DFT results

## gray antimony (Sb)
MACE-MPA-0 (machine-learned potential) results
cell volume per atom: 32.4 Å3/atom
measured: volume 29.96 Å³/atom (4 K, diffraction)

## Co3NiSi8 (Cmmm), +4.5% uniaxial strain along [100]
GFN1-xTB (tight binding) results
cell volume per atom: 14.1 Å3/atom

## VTiSi4 (Amm2)
DFT (PBE) results
cell volume per atom: 13.8 Å3/atom

## VTiZr2C4 (Pmmm), +3% [100] uniaxial strain
SevenNet-l3i5 (machine-learned potential) results
cell volume per atom: 11.7 Å3/atom

## bcc Au
DFT (PBEsol) results
cell volume per atom: 17.0 Å3/atom
measured: Au (Fm-3m): volume 16.88 Å³/atom (293 K, diffraction)

## SnHfSe2Te2 (Pm)
rev-vdW-DF2 results
cell volume per atom: 29.1 Å3/atom

## Ga3AlSc2Sb6 (Cm), 1.5 GPa
PET-MAD-S 1.6 (machine-learned potential) results
cell volume per atom: 24.6 Å3/atom

## Pd2GeSi (P21), +1.2% biaxial strain in the (001) plane
DFT (PBEsol) results
cell volume per atom: 14.9 Å3/atom

## NbZrO4 (P21/m)
SevenNet-l3i5 (machine-learned potential) results
cell volume per atom: 11.4 Å3/atom

## InLi2La (Fm-3m), 2 GPa
DFT (PBE) results
cell volume per atom: 21.8 Å3/atom

## Ta2NiVSi2 (Amm2), 6 GPa
PET-OMat-S (machine-learned potential) results
cell volume per atom: 14.0 Å3/atom

## Cd2SeTe (C222), atomic ordering with C222 symmetry
PBE+D3 results
cell volume per atom: 31.7 Å3/atom

## GeSnO4 (Cmmm), -3% [010] uniaxial strain
SevenNet-l3i5 (machine-learned potential) results
cell volume per atom: 10.9 Å3/atom

## SiGe (P-6m2), 1.5 GPa
SevenNet-0 (machine-learned potential) results
cell volume per atom: 21.5 Å3/atom

## Sn3ZrSe8 (P-3m1), -1.5% isotropic strain within the (0001) plane
rVV10 results
cell volume per atom: 26.4 Å3/atom

## NaO (P42/mmc)
PET-OMAD-S (machine-learned potential) results
cell volume per atom: 16.1 Å3/atom
measured: NaO (P-62m): volume 12.48 Å³/atom (diffraction)

## Ta3SiC4 (P-43m), +3% uniaxial strain along [001]
CHGNet 0.3.0 (machine-learned potential) results
cell volume per atom: 13.4 Å3/atom

## Y3NbO7 (Cmmm), at 5 GPa
DFT (PBE) results
cell volume per atom: 13.2 Å3/atom

## InH2F (P4/mmm)
DFT (PBEsol) results
cell volume per atom: 15.1 Å3/atom

## Ti2ZrN3 (P-3m1)
DFT (PBEsol) results
cell volume per atom: 10.1 Å3/atom

## YSm (P4/mmm)
PET-OMat-S (machine-learned potential) results
cell volume per atom: 33.0 Å3/atom

## Na2Tl2PBr (P4mm)
PET-MAD-S 1.6 (machine-learned potential) results
cell volume per atom: 29.7 Å3/atom

## alpha-Ti
RPBE results
cell volume per atom: 17.8 Å3/atom
measured: volume 17.64 Å³/atom (diffraction)

## ZrTe (F-43m)
MACE-MPA-0 (machine-learned potential) results
cell volume per atom: 35.4 Å3/atom
measured: ZrTe (P-6m2): volume 23.68 Å³/atom (diffraction)